With PBEsol, we obtain for B₄W in Immm (+0.75% biaxial strain in the (001) plane) an atomic volume of 9 Å³/atom. Experiment gives unstrained B4W (P63/mmc) a volume of 7.42 Å³/atom (diffraction).
With PBEsol, we obtain for Mo₃W in P2/m (+1.5% biaxial strain in the (001) plane) an atomic volume of 16 Å³/atom.
Calculations on Zn5Se3Te2 in Imm2 with r²SCAN yield an atomic volume of 25 Å³/atom.
With PBEsol, we obtain for B₂In₂W in Imm2 an atomic volume of 15 Å³/atom.